{"compound": "Cs3Sb2I9", "space_group": "P-3m1", "system": "+2.4% biaxial strain in the (0001) plane, other dimensions held", "method": "PBE", "remark": "without LO-TO splitting", "highest phonon wavenumber at q = 0 (without LO–TO splitting) [cm-1]": 155, "observed": "unstrained Cs3Sb2I9 (layered polymorph, P-3m1): highest zone-centre phonon = 166.3 cm⁻¹ (powder, 300 K, Raman spectroscopy)"}
{"compound": "ordered Ga0.5Al0.5P", "space_group": "P3m1, no. 156", "system": "on the lattice of GaAlAs2", "method": "PET-MAD-S 1.6+D3(BJ) (machine-learned potential)", "remark": "without LO-TO splitting", "highest phonon wavenumber at q = 0 (without LO–TO splitting) [cm-1]": 386}
{"compound": "WMoS4", "space_group": "Pm", "system": "+1% biaxial strain in the (001) plane, other dimensions held", "method": "PBE+D3(BJ)", "remark": "without LO-TO splitting", "highest phonon wavenumber at q = 0 (without LO–TO splitting) [cm-1]": 446}
{"compound": "ordered Ta0.5Nb0.5N", "space_group": "Imm2, no. 44", "method": "LDA", "remark": "without LO-TO splitting", "highest phonon wavenumber at q = 0 (without LO–TO splitting) [cm-1]": 605}